Calculated properties

When Al4 Co1 Ni1 [I422, #97] is calculated with PBE, the average DOS within approximately ±0.4 eV of the Fermi level is 0.496 states/eV per atom.

When GeSi2O6 [C2] is calculated with HSE06, the calculated band-gap energy is 6.70 eV.

When Cd1 Cu1 F4 [I4/mcm, #140] is calculated with PBE+U, the max. atomic spin moment ms is 0.769 μ_B.

We ran r2SCAN on the point defect In_Sb (site 1 of 2) in Bi2 Ge1 Sb2 Te7 [P3m1, #156] (substitution level 1/6) (remark: doubtful: it includes the strain energy of another functional's geometry) and found that its energy of substitution is -0.58 eV.

We ran SevenNet-l3i5 (machine-learned potential) on a (010)-oriented surface of Ge1 Ni1 Ti1 [Pnma, #62] (slab thickness = 5.6 Å) and found that its surface formation energy is 1.77 J/m2.

When the neutral point defect Cu_i in calcium fluoride [I4/mmm, #139] (in-plane strain: +1% biaxial, plane: (001), cell size: 24 atoms, μ_Ca at the Ca-rich limit) is calculated with PET-OMat-S (machine-learned potential), the defect formation enthalpy ΔHf is 5.13 eV.

We ran PBEsol on a (0001)-oriented surface of hexagonal gadolinia (slab thickness = 11.7 Å) and found that its surface formation energy is 0.86 J/m2.

We ran LDA on the point defect As_Si (site 6 of 8) in Hf2 Si8 Ti1 Zr1 [Pm, #6] (substitution level 1/16) and found that its energy of substitution is 0.42 eV.

We ran PBEsol on the neutral point defect V_Y (site 1 of 2) in Al1 N5 Sc2 Y2 [R3m, #160] (supercell size: 30 atoms) (remark: doubtful: the moment doesn't fit the electron count, so bands are partly filled on this k-mesh) and found that its cell spin magnetic moment is 0.702 μ_B and its max. atomic spin moment ms is 0.060 μ_B.

When the (100) surface of MgZnF4 [Cmmm] (10.1 Å film) is calculated with PBE, the ionisation energy is 8.76 eV.

When lithium trisulfide [Cmc21, #36] is calculated with PBE (remark: doubtful: it includes the strain energy of another functional's geometry), the formation energy per atom is -0.70 eV per atom.

We ran PBEsol on BaSr3BiSb [Imm2] and found that its formation energy per atom is -0.81 eV per atom.

When InSbSTe2 [R3m] is calculated with PBE+D3(BJ), the lowest zone-centre optic mode frequency (negative when imaginary) is 44.41 cm-1.

When S1 Se2 Te3 Zn6 [P31m, #157] is calculated with WC, the hole effective mass (harmonic mean over directions) is 0.249 m_e, the G_VRH is 24.39 GPa, the Hill-averaged Young's modulus is 65.18 GPa, the highest zone-center phonon frequency of the computed cell is 326.2 cm-1 and the mixing energy relative to Zn2SeTe and Zn2STe in the P3m1 structure is -3.095 meV/atom.

We ran r2SCAN+D3(BJ)-ATM on the neutral point defect Nb_i in niobium phosphide [I41md, #109] (36-atom supercell, P-rich conditions) (remark: doubtful) and found that its defect formation enthalpy ΔHf is 7.34 eV.

We ran HSE06@PBE on an ultrathin sheet of rhombohedral germanium selenide (2 monolayers) (remark: doubtful) and found that its ionisation energy is 4.79 eV. Experimentally, GeSe (orthorhombic (GeS-type, Pnma)) has an ionisation energy of 5.47 eV (photoemission).